Task: estimate the r2SCAN result for the (10-1) surface of Nd5Te6 [C2/m].
Answer: E$_{ad}$ (intact H$_{2}$O, r2SCAN) -0.81 eV

Q: What does r2SCANh give for zinc-blende cadmium monosulfide [F$\bar{4}$3m, cubic]?
A: The magnetic moment is 0.00 μ_B/atom.

Q: What does r2SCAN give for Mn2Zn5Ga [Pbam]?
A: The K$_{0}$ is 93 GPa.

Task: estimate the r2SCAN+U result for MoP$_{2}$O$_{7}$ [Pa$\bar{3}$, cubic].
Answer: theoretical minimum direct band gap 1.39 eV

In the lab, K2AgP (Cmcm) shows a volume of 28.14 Å³/atom (diffraction).
Task: estimate the r2SCAN result for K$_{2}$AgP [Cmcm, orthorhombic].
Answer: average volume per atom 28.2 Å³ per atom

Q: What does HSE06 give for Ca4Al2Si2O11 [C2]?
A: The theoretical band gap is 6.61 eV.

Task: estimate the r2SCAN result for a neutral Ga vacancy in BaGa2As2 [P21/c] (Ga-rich).
Answer: defect formation energy 2.35 eV

Task: estimate the r2SCAN+U result for barium hypomanganate (Ba$_{3}$Mn$_{2}$O$_{8}$) [R$\bar{3}$m, rhombohedral].
Answer: magnetic moment 0.00 μ_B/atom

Task: estimate the r2SCAN+rVV10 result for Ca$_{2}$HgSe$_{3}$ [Cc, monoclinic].
Answer: average volume per atom 32.8 Å³ per atom

Task: estimate the r2SCAN result for Heusler AgAuZn$_{2}$.
Answer: ρ$_{calc}$ 11.65 g cm⁻³, decomposition energy ΔE$_{d}$ (compound minus competing phases) -4 meV/atom, E$_{coh}$ per atom 2.45 eV/atom and D(E$_{F}$) 0.23 per eV per atom

Q: What does PET-MAD give for Sr2AlSbO6 [Fm-3m] (temperature: 1600)?
A: The thermal expansion anisotropy (α$_{max}$ − α$_{min}$ along the cell axes) from 300 K to 1600 K in MD with a universal potential is 0.0 ppm/K.

Q: What does HSE06 give for scandium orthoaluminate (ScAlO$_{3}$) [R$\bar{3}$, rhombohedral]?
A: The theoretical minimum direct band gap is 6.47 eV.

Task: estimate the HSE06 result for LaAs$_{2}$P$_{3}$ [P2$_{1}$/m, monoclinic].
Answer: theoretical band gap 0.28 eV

Q: What does HSE06 give for Ag$_{2}$GaAlO$_{4}$ [P2/m, monoclinic]?
A: The theoretical band gap is 2.40 eV.

Task: estimate the r2SCANh result for Cd8Sn4Ge3SiP16 [I-4].
Answer: theoretical band gap 1.66 eV

Q: What does r2SCAN give for Ce$_{3}$Bi$_{2}$S [Immm, orthorhombic] (remark: the magnetic order is undecided)?
A: The magnetic moment is 0.58 μ_B/atom.